DFT results

In experiments on unstrained Rb2SnCl6 (Fm-3m), the optical gap is 4.42 eV (powder, diffuse reflectance). According to evGW0@r2SCAN, vacancy-ordered double perovskite rubidium hexachlorostannate (-2% uniaxial strain along [001]) has a calculated min. direct gap of 5.718 eV.
According to DFT (LDA), rhombohedral GeSb2Se4 [R-3m, #166] (-1.5% uniaxial strain along [0001]) has a frequency of the lowest Γ-point optical mode (negative values denote imaginary frequencies) of 45.89 cm^-1.